First-principles data

Within HLE17, chlorogermane (Cmc2_1) (+1% (001) biaxial strain) is found to have an electron effective mass m* of 0.79 m_e. WGa8 (I4/mmm) was studied in r²SCAN, where its N(E) within ~0.2 eV of E_F equals 0.457 states/eV per atom. Pd2Co3Pt2Ni (I-4m2) was studied in PET-OMat-S (machine-learned potential), where its volume equals 13.3 A^3/atom. Rh8Ge (I4/mmm) (+3% (110) biaxial strain) was studied in CHGNet 0.3.0 (machine-learned potential), where its strain-induced change in total energy equals 7.795 meV atom⁻¹ and its direction-averaged in-plane stress σ_ip (positive for tension) equals 2.112 GPa. CaIrGaSn (Cmc2_1) was studied in r²SCAN, where its formation energy from the elements equals -0.65 eV/atom. HNiTe2 (Pmn2_1) was studied in vdW-DF-cx, where its N(E) within ~0.2 eV of E_F equals 0.339 states/eV per atom. A 2D sheet of zinc chloride (+0.75% in-plane biaxial strain) was studied in LDA, where its strain-induced change in total energy equals 0.834 meV atom⁻¹ and its average in-plane stress (tensile positive) equals 0.497 N/m. Within r²SCAN, LiIn2S3I (Cm) is found to have a formation energy from the elements of -0.96 eV/atom. gamma-germanium nitride was studied in HSE, where its computed smallest direct gap equals 3.561 eV and its median energy of optical transitions equals 9.774 eV. BeAs2 (C2/c) was studied in HSE, where its computed band gap equals 1.06 eV. Within LDA, USbTe (P4/nmm) is found to have a volume of 25.9 A^3/atom. Experiment gives it a volume of 28.15 Å³/atom (diffraction). Within GGA-PBEsol, Lu8O8H7F (R3m) (at a pressure of 15 GPa) is found to have a volume of 10.6 A^3/atom. Within HSE, Pu3Sn (P4mm) is found to have a computed band gap of 0.00 eV. Within HSE, Ti4Ni2Si3Ge (Amm2) is found to have a volume of 13.9 A^3/atom. Nb3Sb2 (R-3m) was studied in WC, where its N(E) within ~0.2 eV of E_F equals 0.686 states/eV per atom. Within LDA, Ca2AuO2Cl (R-3m) is found to have a volume of 17.7 A^3/atom.